First-principles data

| Formula | Space group | Case | Functional | Result | measured |
|---|---|---|---|---|---|
| rhombohedral intermetallic Ni$_2$AgSn$_4$ | R-3m | - | optPBE-vdW | average DOS within approximately ±0.2 eV of the Fermi level 0.428 states/eV per atom | - |
| orthorhombic intermetallic Ba$_2$IrAuCd$_4$ | Amm2 | - | SevenNet-l3i5 (machine-learned potential) | average volume per atom 28.3 Å^3/atom | - |
| cubic intermetallic IrCu | Pm-3m | - | DFT-HSE06 | average volume per atom 12.9 Å^3/atom | - |
| Ti3NbC2N2 | R-3m | at 9 GPa | SOGGA | calculated bandgap energy 0.00 eV | - |
| body-centered cubic niobium metal | - | +1.6% biaxial strain in the (110) plane | TM | average volume per atom 18.0 Å^3/atom | unstrained Nb (Im-3m): volume 17.98 Å³/atom (diffraction) |
| Ti2Al2C3 | C2/m | - | WC | average DOS within approximately ±0.2 eV of the Fermi level 0.398 states/eV per atom | - |
| delafossite PtCoO$_2$ | - | +3% uniaxial strain along [0001] | AM05 | average volume per atom 10.2 Å^3/atom | - |
| tetragonal manganese nickel zinc carbide Mn$_2$NiZnC | P4/mmm | spins up-up-down | DFT-PBEsol | avg. NN distance r$_{NN}$ 2.042 Å | - |